Simulation summary

Formula	Space group	Case	Functional	Remark	Result	experimental value
Cu₂PBr	P-6m2, no. 187	-	HSE03	-	calculated energy gap 0.0 eV	-
FeCs₃F₆	Fm-3m, no. 225	-	DFT (PBE)	-	lowest zone-center optical phonon frequency (negative if imaginary) -60.22 1/cm	-
antiperovskite InSc₃N	-	-0.5% isotropic strain within the (001) plane	PET-OMat-S (machine-learned potential)	-	cell volume per atom 18 Å^3/atom	unstrained InSc3N (Pm-3m): volume 17.60 Å³/atom (diffraction)
Ir3CdN	Pm-3m	-	PET-OMat-S (machine-learned potential)	-	ΔEf 0.5 eV per atom	-
HfTi3O8	C222	+2.4% uniaxial strain along [010], other dimensions held	GFN1-xTB (tight binding)	doubtful	electron effective mass 1.26 m_e	-
LiAlTe₂ (lithium aluminum telluride)	R3m, no. 160	-	PBE+D3(BJ)	-	cell volume per atom 28 Å^3/atom	-
InGaPSb	Ima2	-	PBEsol+D3	-	ΔEf -0.1 eV per atom	-
Al₆Cu₃IrRu₄	Amm2, no. 38	-	rev-vdW-DF2	-	D(E) averaged from about 0.4 eV below to about 0.4 eV above EF 0.496 states/eV per atom	-
Fe₃Cr	R-3m, no. 166	-	PET-OMat-S (machine-learned potential)	not the ground state	isotropic shear modulus μ (Hill approximation) 66.22 GPa; polycrystalline Young's modulus (Hill) 162.5 GPa; C11 230.2 GPa; C12 65.41 GPa; C13 4.43 GPa; C33 283.4 GPa	-
TaWSeTe₃	P3m1, no. 156	-	DFT (r2SCAN)	-	calculated energy gap 0.0 eV	-
IrSi (iridium monosilicide)	P2₁3, no. 198	-	DFT (PBE)	without LO-TO splitting	ω_max(Γ) 342 1/cm	-
D022 Ni₃Ta	-	-	DFT (PBE)	-	D(E) averaged from about 0.2 eV below to about 0.2 eV above EF 0.373 states/eV per atom; ⟨vF⟩ 4.382 10⁵ m/s	-
Mg4H7F	Amm2	-	PET-MAD-S 1.6 (machine-learned potential)	-	cell volume per atom 10 Å^3/atom	-
Be (beryllium)	Fm-3m, no. 225	-	PET-OMAD-S (machine-learned potential)	-	cell volume per atom 8 Å^3/atom	Be (P63/mmc): volume 8.11 Å³/atom (diffraction)
Mo₃WS₃Te₅	Cm, no. 8	+2.4% shear deformation between [010] and [001]	r2SCAN+rVV10	-	mean nearest-neighbour (NN) spacing 2.527 angstrom; minimum distance from W to its nearest neighbors 2.381 angstrom; maximum first-shell bond length around tungsten 2.381 angstrom	-
InGa₂B₃N₆	R3, no. 146	at 3 gigapascals	hybrid DFT (HSE06)	-	calculated minimum vertical band gap 2.983 eV	-
Al3InP4	Amm2	+2.25% uniaxial strain along [100]	AM05	-	cell volume per atom 22 Å^3/atom	-
Ag₃W	I4/mmm, no. 139	-	vdW-DF-cx	-	D(E) averaged from about 0.2 eV below to about 0.2 eV above EF 0.989 states/eV per atom; ⟨vF⟩ 2.175 10⁵ m/s	-
NbHfGe₄	F222, no. 22	-	PET-MAD-S 1.6 (machine-learned potential)	-	ΔEf -0.4 eV per atom	-
Al₄ScYN₆	Cm, no. 8	-1.5% isotropic strain within the (001) plane	SCAN	-	harmonic mean of the directional hole effective masses 0.528 m_e	-
ordered CdSe₀.₂₅Te₀.₇₅	P-4m2, no. 115	constrained to the Hg₄SeTe₃ lattice	DFT (PBEsol)	-	mean nearest-neighbour (NN) spacing 2.768 angstrom; ⟨d⟩ from the Cd site to its 4 NNs 2.784 angstrom	-
NiV2	Fm-3m	-	PET-OMat-S (machine-learned potential)	-	cell volume per atom 15 Å^3/atom	-
VN (vanadium nitride)	P6₃mc, no. 186	+0.5% isotropic strain within the (0001) plane	optB88-vdW	-	Fermi-level density of states 0.514 states/eV per atom; ⟨vF⟩ 2.166 10⁵ m/s; E_strained − E_unstrained 0.402 meV per atom; avg. in-plane stress (+ = tension) 1.408 GPa	-
Zr₄Hf₃N₇	C2/m, no. 12	+2% isotropic strain within the (100) plane	DFT (r2SCAN)	-	D(E) averaged from about 0.4 eV below to about 0.4 eV above EF 0.322 states/eV per atom	-
MoSe₂ (molybdenum diselenide)	-	two-dimensional crystal, -1.2% in-plane uniaxial strain perpendicular to the shortest lattice vector	GFN1-xTB (tight binding)	without LO-TO splitting	ω_max(Γ) 304 1/cm	-
InCdAgSb₂	Cmc2₁, no. 36	+2% isotropic strain within the (001) plane	DFT (PBEsol)	-	calculated energy gap 0.0 eV	-
Ba2ZrTiO6	Pmm2	+1% biaxial strain in the (010) plane	DFT (PBE)	-	a-axis length 4.180 angstrom; cell length b 8.128 angstrom; unit-cell parameter c 4.257 angstrom; D_calc 5.852 g/cm3; mean nearest-neighbour (NN) spacing 2.156 angstrom; minimum distance from Ti to its nearest neighbors 1.810 angstrom	-
TiMnO₂Br₂	Pmm2, no. 25	+2% axial strain in the [100] direction	DFT (r2SCAN)	-	largest local magnetic moment (spin contribution) 4.452 μ_B	-
Ba₃B₂As₄	P2₁2₁2₁, no. 19	+1% isotropic strain within the (010) plane	HSE06@PBE	-	calculated minimum vertical band gap 2.055 eV	-
CoBr₂ (cobalt(II) bromide)	-	two-dimensional crystal	DFT (PBEsol)	-	largest local magnetic moment (spin contribution) 2.383 μ_B	-
GaAlCu₂Co₂As₂	Pm, no. 6	-1.2% isotropic strain within the (100) plane	DFT (PBE)	-	cell volume per atom 14 Å^3/atom	-
zinc-blende indium phosphide	-	-	PW91	-	electron effective mass 0.04 m_e	electron mass 0.08 m_e (300 K)